With HSE06, we obtain for orthorhombic LaTaNbIr2 [F222] a calculated band-gap energy of 0.00 eV.
Calculations on NiRe2O8 [P-3m1] (+3% biaxial strain in the (0001) plane) with mBJ yield a total magnetic moment per atom of 0.18 Bohr magnetons per atom.
With PET-OMAD-S (machine-learned potential), we obtain for tetragonal Ti5W3 [P4/mmm] (remark: without LO-TO splitting) a top zone-centre optical mode of 265 1/cm.
Calculations on monoclinic HgAl2PbBr4 [C2/m] with PBEsol yield a cell volume per atom of 31.2 Å³ per atom.
With PBEsol, we obtain for cubic Ag2RuBr6 [Fm-3m] (remark: not the ground state; without LO-TO splitting) a top zone-centre optical mode of 268 1/cm.
Calculations on Hg4SSeTe2 [R3m] with Stillinger-Weber (force field) (remark: without LO-TO splitting) yield a top zone-centre optical mode of 324 1/cm.
Calculations on monoclinic ordered BeZn0.5Cd0.5Se2 [Pc] with PBEsol yield a cell volume per atom of 20.5 Å³ per atom.
Calculations on tetragonal YNi2Si2 [I4/mmm] with HSE06 yield a calculated band-gap energy of 0.00 eV.
Calculations on tetragonal RbKCdS2 [I-4m2] with rSCAN yield a calculated E_g^dir of 1.474 eV.
Calculations on rhombohedral Ta2RuAl3 [R-3m] with rev-vdW-DF2 yield a density of states within about 0.2 eV of the Fermi energy of 0.753 states/eV per atom.
With PET-OMat-S (machine-learned potential), we obtain for tetragonal Ti3CuZn2 [P4mm] (remark: without LO-TO splitting) a top zone-centre optical mode of 250 1/cm.
With r2SCAN+rVV10, we obtain for rhombohedral GePb8C [R3m] a calculated band-gap energy of 0.00 eV.
Calculations on LuY2Cu [P4/mmm] (on the lattice of LaY2Cu) with r2SCAN yield a ρλ figure of merit for basal-plane transport of 13.03 10⁻¹⁶ Ω m² and a ρλ along the c-axis of 35.71 10⁻¹⁶ Ω m².
Calculations on orthorhombic Hf6W3Pd2Au [Cmmm] with PBEsol yield a cell volume per atom of 18.0 Å³ per atom.
With PET-MAD-S 1.6 (machine-learned potential), we obtain for TaRhSn [F-43m] (+3% biaxial strain in the (001) plane) a strain energy of 28.46 meV per atom and a mean in-plane stress (negative in compression) of 7.716 GPa.
Calculations on monoclinic LuNbSe4 [C2/c] with r2SCAN yield a cell volume per atom of 24.2 Å³ per atom.
Calculations on Cd6S3Se2Te [P31m] with AM05+U yield a conduction-band effective mass of 0.08 mₑ.
With PET-OMat-S (machine-learned potential), we obtain for tetragonal MgBeHg2Te4 [I-42m] (remark: without LO-TO splitting) a top zone-centre optical mode of 402 1/cm.
Calculations on orthorhombic Ba2Ir2AgRhB4 [C222] with SCAN+rVV10 yield a cell volume per atom of 17.4 Å³ per atom.
Calculations on tetragonal Mo2Ag2Cu [I4mm] (+1.6% uniaxial strain parallel to [001]) with r2SCAN yield a cell volume per atom of 15.3 Å³ per atom.
Calculations on trigonal ordered Hg0.25Zn0.75Se0.5Te0.5 [P3m1] (-1.5% uniaxial strain parallel to [11-20]) with r2SCAN yield a mean strain normal to the load axis of 0.448 %.
With PBEsol, we obtain for TiCoPtGa [I-4m2] (at 4 GPa) a lowest optical phonon frequency at Γ (imaginary shown as negative) of 136.7 1/cm.
With r2SCAN, we obtain for Mo2TiSi3 [Amm2] (-1.5% uniaxial strain along [010]) a lowest optical phonon frequency at Γ (imaginary shown as negative) of 112.8 1/cm.
With LDA, we obtain for anti-CdI2-type Ti2O [P-3m1] (-1% uniaxial strain along [1-100]) a cell volume per atom of 11.5 Å³ per atom.
Calculations on monoclinic Zn6S5Te [Cm] with vdW-DF (remark: doubtful: it includes the strain energy of another functional's geometry) yield an E_f of -0.83 eV atom⁻¹.
Calculations on tetragonal SrTe2 [I4/mcm] with HSE06 yield a calculated E_g^dir of 2.070 eV.
With r2SCAN, we obtain for tetragonal ZrAu2 [I4/mmm] (at the lattice parameters of NbAu2) a density of states within about 0.2 eV of the Fermi energy of 0.711 states/eV per atom and a mean Fermi speed of 6.392 10⁵ m/s.
Calculations on Si3C [R3m] (at 7.5 GPa) with Tersoff (force field) yield a cell volume per atom of 13.8 Å³ per atom.
Calculations on Cs3AuSeS [R3c] with r2SCAN yield a cell volume per atom of 42.7 Å³ per atom.
With PBEsol, we obtain for hexagonal SrCd5 [P6/mmm] a bulk modulus B_0 of 42 GPa.
Calculations on tetragonal TiWCN [I41md] with r2SCAN+SOC yield an E_f of -0.75 eV atom⁻¹.
As measured, unstrained Mg2GeO4 (Fd-3m) has a refractive index of 1.769 (powder, at 589 nm, grain immersion in white light). With HSE06+BSE, we obtain for Mg2GeO4 [Fd-3m] (-2% biaxial strain in the (001) plane) a n_BSE(589 nm) of 1.831.